LDA (VWN) gives PbSn (I-4m2, #119) a mean density of states in a window of roughly ±0.2 eV centred on EF of 0.587 states/eV per atom and a mean Fermi speed of 11.73 10⁵ m/s.
GGA-PBE gives NbW2Mo (Cmm2, #35) (-1% biaxial strain in the (010) plane) a mean density of states in a window of roughly ±0.2 eV centred on EF of 0.406 states/eV per atom and a mean Fermi speed of 7.531 10⁵ m/s.
DFT-LDA predicts that SrNbPS6 (P312, #149) (remark: doubtful) has a mean density of states in a window of roughly ±0.2 eV centred on EF of 0.147 states/eV per atom.
GGA-PBEsol predicts that Cd2SO (P4/mmm, #123) has a mean density of states in a window of roughly ±0.2 eV centred on EF of 0.013 states/eV per atom.
GGA-PBE predicts that alpha-Sn (Fd-3m) has a mean density of states in a window of roughly ±0.2 eV centred on EF of 0.082 states/eV per atom, a modulus of rigidity (Hill average) of 20.56 GPa, an isotropic Young's modulus in the Voigt–Reuss–Hill (VRH) scheme of 51.85 GPa, a single-crystal elastic constant C11 of 55.63 GPa, a single-crystal elastic constant C12 of 26.48 GPa and a single-crystal elastic constant C44 of 25.88 GPa. Measurements on it find a C11 of 69 GPa (cubic, single crystal), a C12 of 29 GPa (diamond) and a C44 of 36.2 GPa (semiconducting form). Measurements on Sn (I41/amd) find a shear modulus of 18 GPa (cast). Measurements on Sn (tetragonal, I41/amd) find a Young's modulus of 49.9 GPa.
GGA-PBE gives Ge7C (P-43m) a mean density of states in a window of roughly ±0.2 eV centred on EF of 0.092 states/eV per atom.
WC gives SnSi2Ge3 (P3m1, #156) (+1% biaxial strain in the (0001) plane) a mean density of states in a window of roughly ±0.2 eV centred on EF of 0.041 states/eV per atom.
r²SCAN gives BiRuAl2O6 (R3, #146) (at 5 GPa) a mean density of states in a window of roughly ±0.2 eV centred on EF of 0.376 states/eV per atom, a degree of spin polarisation around EF of -99.93 % and a largest single-site spin moment (m_max) of 0.789 μB.
GGA-PBE predicts that SrCoSO (Cmcm, #63) (remark: not the ground state) has a mean density of states in a window of roughly ±0.2 eV centred on EF of 0.514 states/eV per atom and a largest single-site spin moment (m_max) of 2.297 μB.
GGA-PBEsol gives an ultrathin sheet of NbSeTe a mean density of states in a window of roughly ±0.2 eV centred on EF of 1.023 states/eV per atom.
optB88-vdW predicts that Pd2MnNiO4 (P2/m, #10) (on the lattice of Pd2CoNiO4) has a mean density of states in a window of roughly ±0.2 eV centred on EF of 0.493 states/eV per atom, a degree of spin polarisation around EF of -16.10 % and a largest single-site spin moment (m_max) of 2.468 μB.
r²SCAN predicts that δ-WN (+3% biaxial strain in the (0001) plane, other dimensions held) (remark: doubtful: the k-mesh, or the interpolation on it, may be too coarse) has a mean density of states in a window of roughly ±0.2 eV centred on EF of 0.524 states/eV per atom.
DFT-LDA gives HfSnSe3Te (Cm) (+3% biaxial strain in the (100) plane) a mean density of states in a window of roughly ±0.2 eV centred on EF of 0.443 states/eV per atom.
GGA-PBEsol predicts that TaGe (F-43m) has a mean density of states in a window of roughly ±0.2 eV centred on EF of 0.813 states/eV per atom, a mean Fermi speed of 3.888 10⁵ m/s, a single-crystal elastic constant C11 of 103.9 GPa, a single-crystal elastic constant C12 of 93.56 GPa and a single-crystal elastic constant C44 of -15.52 GPa.
revPBE predicts that TiCu (P-6m2, #187) has a mean density of states in a window of roughly ±0.2 eV centred on EF of 1.173 states/eV per atom and a mean Fermi speed of 2.738 10⁵ m/s.
BLYP gives NbVO4 (I-4m2, #119) a mean density of states in a window of roughly ±0.2 eV centred on EF of 0.484 states/eV per atom, a degree of spin polarisation around EF of 88.35 % and a largest single-site spin moment (m_max) of 1.713 μB.
RPBE predicts that an ultrathin sheet of WTaTe4 (+0.75% biaxial strain in its plane) has a mean density of states in a window of roughly ±0.2 eV centred on EF of 0.327 states/eV per atom.
RPBE predicts that SnCdTe2 (R-3m, #166) (+3.38% shear strain between [0001] and [11-20]) has a mean density of states in a window of roughly ±0.2 eV centred on EF of 0.234 states/eV per atom and a mean Fermi speed of 6.152 10⁵ m/s.
r²SCAN gives V2MoRu (Fm-3m, #225) (at 4.5 GPa) a mean density of states in a window of roughly ±0.2 eV centred on EF of 0.424 states/eV per atom.
GGA-PBEsol predicts that TaP (P-6m2, #187) (on the lattice of MoP) has a mean density of states in a window of roughly ±0.2 eV centred on EF of 0.159 states/eV per atom.
r²SCAN gives Ta2N3 (P-3m1) a mean density of states in a window of roughly ±0.2 eV centred on EF of 0.378 states/eV per atom.
rVV10 gives B1 ZrN a mean density of states in a window of roughly ±0.2 eV centred on EF of 0.346 states/eV per atom, a mean Fermi speed of 9.876 10⁵ m/s, a modulus of rigidity (Hill average) of 141.1 GPa, an isotropic Young's modulus in the Voigt–Reuss–Hill (VRH) scheme of 354.4 GPa, a single-crystal elastic constant C11 of 501.2 GPa and a single-crystal elastic constant C12 of 112.0 GPa. Experimentally, it has a shear modulus of 160 GPa, a Young's modulus of 510 GPa (fcc), a C11 of 471 GPa (295 K, neutron scattering) and a C12 of 88 GPa (295 K, neutron scattering).
r²SCAN predicts that NiFe (Pm-3m, #221) has a mean density of states in a window of roughly ±0.2 eV centred on EF of 1.282 states/eV per atom, a mean Fermi speed of 3.163 10⁵ m/s, a degree of spin polarisation around EF of -78.44 % and a largest single-site spin moment (m_max) of 3.096 μB. As measured, NiFe (alloy, Fm-3m) has an ordered moment of 2.6 μB (for Fe, neutron diffuse scattering).
GGA-PBEsol predicts that TiMoCo4 (F-43m, #216) has a mean density of states in a window of roughly ±0.2 eV centred on EF of 1.723 states/eV per atom.
MS2 predicts that Ba2VNbO6 (P4/mmm, #123) (+0.75% uniaxial strain along [001]) has a mean density of states in a window of roughly ±0.2 eV centred on EF of 0.230 states/eV per atom and a degree of spin polarisation around EF of 82.76 %.
r²SCAN predicts that Fe2CoNi (I4/mmm, #139) has a mean density of states in a window of roughly ±0.2 eV centred on EF of 0.925 states/eV per atom, a mean Fermi speed of 3.270 10⁵ m/s, a degree of spin polarisation around EF of -71.82 % and a largest single-site spin moment (m_max) of 2.837 μB.
GGA-PBEsol predicts that ZrFePdSi2 (I-4m2) has a mean density of states in a window of roughly ±0.2 eV centred on EF of 0.558 states/eV per atom.
vdW-DF-C09 gives MnCoAlSi (F-43m, #216) (+1.5% uniaxial strain along [111], other dimensions held) (remark: doubtful) a mean density of states in a window of roughly ±0.2 eV centred on EF of 0.758 states/eV per atom.
revPBE gives δ-TaN a mean density of states in a window of roughly ±0.2 eV centred on EF of 0.387 states/eV per atom, a mean Fermi speed of 9.904 10⁵ m/s, a modulus of rigidity (Hill average) of 103.7 GPa, an isotropic Young's modulus in the Voigt–Reuss–Hill (VRH) scheme of 280.9 GPa, a single-crystal elastic constant C11 of 679.7 GPa and a single-crystal elastic constant C12 of 141.5 GPa. In the lab, TaN (ε, P-62m) shows a Young's modulus of 575.65 GPa (293 K).
GGA-PBE gives ordered Hf0.25Zr0.25Ti0.5N (R3m, #160) (+3% biaxial strain in the (0001) plane, other dimensions held) a mean density of states in a window of roughly ±0.2 eV centred on EF of 0.384 states/eV per atom, a strain-induced change in total energy of 33.37 meV per atom and a mean in-plane normal stress in the tension-positive convention of 15.71 GPa.
GGA-PBE predicts that ordered Ba0.5Sr0.5TiS3 (P-6m2, #187) (remark: doubtful) has a mean density of states in a window of roughly ±0.2 eV centred on EF of 0.222 states/eV per atom.
PBE+D3(BJ) predicts that ZrSnS2Se2 (P2/m) (+3% biaxial strain in the (100) plane, other dimensions held) (remark: doubtful: the average over energy may be far from the value at the Fermi level itself, and can even change the other way) has a mean density of states in a window of roughly ±0.2 eV centred on EF of 0.215 states/eV per atom.